First-principles data

crystal & symmetry & case & functional & remark & result & lab value \\
\hline
CaAgCuSi2 & I-4m2 & (100) surface, 8.2 Å film & DFT-PBEsol & - & surface energy 1.2 J/m2 & - \\
Cd2SeTe & P4/nmm & (100) facet, 4.2 Å slab & PET-OMat-S (machine-learned potential) & - & surface energy 0.2 J/m2 & - \\
AlB2-type VB2 & P6/mmm & Ga substituting for B, 1 in 16 & hybrid DFT (HSE06) & - & density of states within about 0.4 eV of the Fermi level 0.289 states/eV per atom & - \\
LaSe2 & C2/m & S substituting for Se (next to 4 La and 1 Se), 1 in 16 & PBEsol+D3(BJ) & doubtful: it includes the strain energy of another functional's geometry & substitution energy -0.6 eV & - \\
Ga2Al2AsSb3 & Pmm2 & - & DFT-PBEsol & - & computed gap between filled and empty levels 0.195 eV & - \\
MgSnF6 (magnesium hexafluorostannate) & R-3 & Sb_Sn, 1 of 4 replaced & hybrid DFT (HSE06) & - & substitution energy 2.5 eV & - \\
Al4As5In4P3 & Cm & - & optB88-vdW & - & computed widest gap near the Fermi level 0.965 eV; computed gap between filled and empty levels 0.965 eV & - \\
Mg2Mo3O8 & P6_3mc & Ge_O (next to 2 Mg and 2 Mo), 1 of 16 replaced & DFT (LDA) & doubtful: the cell's symmetry or starting geometry may have kept it from a lower structure & density of states within about 0.4 eV of the Fermi level 0.264 states/eV per atom & - \\
AcBiNa2Se4 & P2/m & Hf_Ac, 1 of 4 replaced & DFT (r2SCAN) & - & lattice constant a 7.402 Å; lattice constant b 4.378 Å; lattice constant c 7.363 Å; mean distance from the doped site to its 6 nearest neighbours 2.727 Å; change in volume per atom -2.405 % & - \\
AuCoCu4Sn6 & C2/m & - & SG4 & - & density of states within about 0.4 eV of the Fermi level 0.413 states/eV per atom & - \\
AlCa2Si & - & (010)-oriented slab, ≈11-Å-thick layer with the outermost Ca substituted by Zr, indices in the ordered crystal's lattice basis & HISS & - & work function 4.1 eV & - \\
CdIn4SSb4 & R3m & - & DFT (r2SCAN) & - & lattice constant a 4.573 Å; lattice constant c 55.32 Å; density 5.423 g/cm³; mean distance to the nearest neighbour 2.743 Å; shortest distance between two atoms 2.515 Å & - \\
RbNaZnS2 & C2/c & - & SOGGA & - & mean electron mass 0.26 m_e & - \\
AuMg4PdPt2 & R-3m & (10-10) facet, 3.9 Å slab & DFT-PBEsol & doubtful & density of states within about 0.2 eV of the Fermi level 0.329 states/eV per atom & - \\
YGa6 & P4/nbm & - & hybrid DFT (HSE06) & - & computed band gap 0.0 eV & - \\
Ga2SbAs & Cmmm & - & PET-OMAD-S (machine-learned potential) & - & volume 27 Å³/atom & - \\
MgPb4S2Se3 & R3m & - & hybrid DFT (HSE06) & - & volume 26 Å³/atom & - \\
chalcopyrite GeMgSb2 & - & - & LAK & doubtful: it includes the strain energy of another functional's geometry & energy of formation -0.1 eV/atom & - \\
Mo2S8TaV & Pmm2 & In_Mo (site 2 of 2), 1 of 4 replaced & hybrid DFT (HSE06) & doubtful: it includes the strain energy of another functional's geometry & substitution energy 4.3 eV & - \\
GeNi3PdPtSi3 & Pm & - & LAK & doubtful: it includes the strain energy of another functional's geometry & energy of formation -0.2 eV/atom & - \\
FeO6RaTe & P312 & - & DFT (r2SCAN) & - & largest spin moment on one atom 1.733 μB & - \\
Pd8GaGe2 & Immm & Cd substituting for Pd (next to 2 Ga, 2 Ge and 7 Pd), 6.25% Cd & DFT-PBEsol & - & density of states within about 0.4 eV of the Fermi level 0.320 states/eV per atom & - \\
Mg2Si (magnesium silicide) & P-62m & (10-10) facet, 18.2 Å slab & DFT-PBEsol & - & surface energy 1.0 J/m2 & - \\
HfSe4Te & P2/m & two-dimensional crystal, 2-layer & r2SCAN+D3(BJ) & - & cleavage energy 0.3 J/m2 & - \\
NbTi & I4/mmm & (110) facet, 14.7 Å slab & vdW-DF2 & - & computed band gap 0.0 eV & - \\
RbK2Cu3As2 & R-3m & neutral K vacancy, 32-atom cell, from the pure elements & DFT (r2SCAN) & - & defect formation energy 1.8 eV & - \\
AlGa3InSb5 & P1 & neutral V_Sb (next to 1 Al and 3 Ga), 30-atom supercell, referenced to the pure elements & hybrid DFT (HSE06) & doubtful: it includes the strain energy of another functional's geometry & defect formation energy 4.1 eV & - \\
CaLiMgN3Si & C2/m & C_N (4-fold site), 1 of 12 replaced & r2SCANh & - & computed widest gap near the Fermi level 2.169 eV; computed gap between filled and empty levels 1.570 eV; net spin moment of the cell 1 μB; largest spin moment on one atom 0.390 μB & CaLiMgN3Si (C2/m): band gap = 4.6 eV (powder, doped, UV/vis reflectance edge) \\
AlH6Pr & R-3m & (11-20) facet, 12.6 Å slab & hybrid DFT (HSE06) & - & largest spin moment on one atom 1.901 μB & - \\
Al3Co2Ni & P4/mmm & (110) facet, 8.0 Å slab & DFT-PBEsol & - & surface energy 2.2 J/m2 & - \\
PtSiY & Pnma & - & MVS & - & density of states within about 0.4 eV of the Fermi level 0.371 states/eV per atom & - \\
Y2Ni4GeSb3 & P-4m2 & As substituting for Sb (4-fold site), 1 in 12 & hybrid DFT (HSE06) & - & density of states within about 0.4 eV of the Fermi level 0.351 states/eV per atom & - \\